Computed values

- In (Fm-3m), (110) surface, 9.8 Å film: r2SCAN+D4 work function φ 3.9 eV [measured: In (I4/mmm): work function = 4.12 eV]